First-principles data

MgLaNi₂As₂ (#164)
functional: LDA
mean density of states in a window of roughly ±0.2 eV centred on E_F: 0.490 states/eV per atom

In₃GaAsSb₃ (#160)
functional: PBEsol
remark: without LO-TO splitting
top zone-centre optical mode: 206 cm-1

SrMg2N2 (P-3m1), +0.75% uniaxial strain along [1-100]
functional: r²SCAN
cell parameter a: 3.629 Å
c lattice constant: 6.338 Å
mass per unit volume: 3.790 g/cm^3
average nearest-neighbor distance ⟨d_NN⟩: 2.278 Å
minimum first-shell distance around N: 2.162 Å
longest center-to-vertex distance in the N coordination polyhedron: 2.212 Å
expt.: unstrained SrMg2N2 (P-3m1): a = 3.622, c = 6.359 Å

Ti8NbVCo2 (I4/mmm), +1% biaxial strain in the (001) plane
functional: MACE-MPA-0 (machine-learned potential)
E_strain: 1.289 meV per atom
mean in-plane stress (negative in compression): 1.324 GPa

SrMg₃Si₂ (#224)
functional: PET-OMat-S (machine-learned potential)
formation energy: -0.1 eV/atom

LiIO3 (P63), +1.6% biaxial strain in the (0001) plane
functional: PET-OMAD-S+D3(BJ) (machine-learned potential)
lowest Γ-point phonon frequency excluding acoustic modes (imaginary reported as negative): 132.8 cm-1
average κ_L at 300 K: 2.909 W m-1 K-1
lattice thermal conductivity perpendicular to the c axis at 300 K: 2.598 W m-1 K-1
c-axis phonon thermal conductivity κ_ph at T = 300 K: 3.530 W m-1 K-1
orientation-averaged phonon thermal conductivity at 300 K for isotopically pure material: 2.913 W m-1 K-1
expt.: unstrained LiIO3 (P63): thermal conductivity = 0.65 W/(m K) (along c, 298 K); unstrained LiIO3 (α, P63): thermal conductivity = 1.27 W/(m K) (single crystal, in the basal plane)

Zn₈SnGe₃O₁₆ (#8)
functional: r²SCAN
ΔH_mix relative to Zn₂GeO₄ (Imma) and Zn₂SnO₄ (Imma): 1.445 meV per atom

BaPdCdGa (#160), +1% uniaxial strain along [0001]
functional: optB86b-vdW
mean density of states in a window of roughly ±0.2 eV centred on E_F: 0.638 states/eV per atom
average Fermi velocity: 4.662 10⁵ m/s